Crystal & Symmetry & Case & Method & Remark & Result & experiment \\
\hline
cubic TiCo(110) slab & No. 221 & thickness t = 8.3 Å & DFT-PBE & doubtful & electronic density of states near the Fermi level (within about 0.2 eV) 0.859 states/eV per atom & - \\
monoclinic ScYSiO5 & No. 5 & Cl_O defect (site 3 of 10), substitution level 1/20 & DFT-PBE & - & calculated largest gap near EF 4.038 eV; calculated energy separation between the highest filled and lowest empty states 0.429 eV & - \\
monoclinic CoIrGeSi & No. 4 & - & DFT-r2SCAN & doubtful & electronic density of states near the Fermi level (within about 0.2 eV) 0.224 states/eV per atom & - \\
trigonal HfSeTe & No. 156 & sheet, layer count 1 & PET-MAD-S 1.6 (machine-learned potential) & doubtful: it includes the strain energy of another functional's geometry & formation energy per atom -1.2 eV atom⁻¹ & - \\
rock-salt GaN & Fm-3m & (001) surface, 8.5 Å film & WC & - & CBM depth below vacuum 4.5 eV & GaN (P63mc): electron affinity = 4.1 eV \\
monoclinic Mo2S3Se & No. 12 & - & PET-OMAD-S+D3(BJ) (machine-learned potential) & - & average volume per atom 17 A^3/atom & - \\
zinc-blende aluminum phosphide & No. 216 & - & PBE+D4 & - & average volume per atom 20 A^3/atom & - \\
TaWCN & Cm & - & PET-MAD-S 1.6 (machine-learned potential) & - & B0 284 GPa & - \\
trigonal ZnMgTe2(11-20) slab & No. 156 & thickness t = 4.4 Å & HSE06@PBE & - & calculated band-gap energy 3.6 eV & - \\
orthorhombic NbTaP2 & No. 44 & - & DFT-PBEsol & - & average volume per atom 16 A^3/atom & - \\
InSe & R3m & - & HSE06@PBE & - & calculated band-gap energy 0.9 eV & band gap = 1.32 eV (rhombohedral, indirect) \\
alpha-aluminum(001) slab & - & thickness t = 16.1 Å & SCAN & doubtful: the k-mesh, or the interpolation on it, may be too coarse & electronic density of states near the Fermi level (within about 0.2 eV) 0.334 states/eV per atom & - \\
monoclinic Al3B5N8 & No. 8 & neutral V_B defect (site 4 of 5), 32-site supercell & r²SCAN+D4 & - & calculated largest gap near EF 1.376 eV; calculated energy separation between the highest filled and lowest empty states 0.288 eV & - \\
stannite copper cadmium tin sulfide & No. 121 & neutral Cd_S defect, 32-site supercell & DFT-r2SCAN & - & average outward relaxation of the first-neighbor shell around the defect 0.299 angstrom; max. displacement of host atoms 0.607 angstrom & - \\
rock-salt rubidium hydride(110) slab & - & thickness t = 8.4 Å & PBE+D3(BJ) & - & calculated band-gap energy 2.2 eV & bulk RbH (Fm-3m): optical gap = 4.91 eV (at an unstated temperature, by optical transmission) \\
Sn3Ge5 & Cm & - & DFT-r2SCAN & - & average volume per atom 27 A^3/atom & - \\
orthorhombic zirconium silicate & No. 44 & Sb_Zr defect, (110) biaxial strain ε∥ = -1.5% (ordered-cell indexing), 12.5% Sb & PBE0 & - & calculated energy separation between the highest filled and lowest empty states 2.735 eV; net μ_spin per cell 1 Bohr magnetons; highest spin moment of any atom 0.202 Bohr magnetons & - \\
trigonal Al4PAs2Sb(11-20) slab & No. 156 & thickness t = 10.2 Å & vdW-DF-cx & - & IP 4.9 eV & - \\
BaSr2Ti3O9 & P-3m1 & Cl substituting for O (site 2 of 2), 1 in 18 & AM05+U & doubtful & net μ_spin per cell 0.119 Bohr magnetons; highest spin moment of any atom 0.040 Bohr magnetons & - \\
trigonal Zn2SSe & No. 156 & Cl_S defect, (0001)-oriented, in-plane biaxial strain of +1%, 1 of 9 sites doped & PBEsol+D3 & - & calculated largest gap near EF 1.436 eV; calculated energy separation between the highest filled and lowest empty states 0.000 eV & - \\
chalcopyrite silver gallium selenide & No. 122 & - & HSE06@PBE & - & calculated minimum direct band gap 1.095 eV & band gap = 1.83 eV (direct) \\
tetragonal Rb4HCl3(110) slab & No. 123 & thickness t = 16.1 Å & DFT (LDA) & - & IP 4.1 eV & - \\
monoclinic Sn3TaSe8 & No. 12 & sheet, 2 monolayers & DFT (LDA) & doubtful & electronic density of states near the Fermi level (within about 0.2 eV) 0.242 states/eV per atom & - \\
orthorhombic GeSiO4 & No. 65 & - & PBE+D3 & - & formation energy per atom -2.1 eV atom⁻¹ & - \\
Mo4SeS3Te4 & - & sheet & DFT-HSE06 & - & calculated largest gap near EF 1.773 eV; calculated energy separation between the highest filled and lowest empty states 1.773 eV & - \\
MgS & P63mc & (10-10) surface, 10.4 Å film & RPBE & - & calculated band-gap energy 2.7 eV & - \\
ReW & - & (010) film, t_film ≈ 9 Å, surface ∥ parent {110}_cubic, outermost Re → Mo & DFT-PBE & - & electronic density of states near the Fermi level (within about 0.2 eV) 1.005 states/eV per atom & - \\
Mg3S2Se & I-4m2 & neutral Mg interstitial, 30-atom cell, from the pure elements & DFT-PBEsol & - & defect formation enthalpy ΔHf 2.9 eV & - \\
orthorhombic MoTiSi2 & No. 31 & - & DFT-r2SCAN & - & average volume per atom 14 A^3/atom & - \\
trigonal SnFe6Ge2Si3 & No. 156 & - & PET-OMat-S (machine-learned potential) & - & average volume per atom 14 A^3/atom & - \\
monoclinic Sc2BiInTe6 & No. 6 & - & PET-MAD-S 1.6+D3(BJ) (machine-learned potential) & - & formation energy per atom -0.9 eV atom⁻¹ & - \\
hexagonal Al2Sn(0001) slab & No. 180 & thickness t = 13.0 Å & DFT-PBEsol & - & surface formation energy 0.6 J/m² & - \\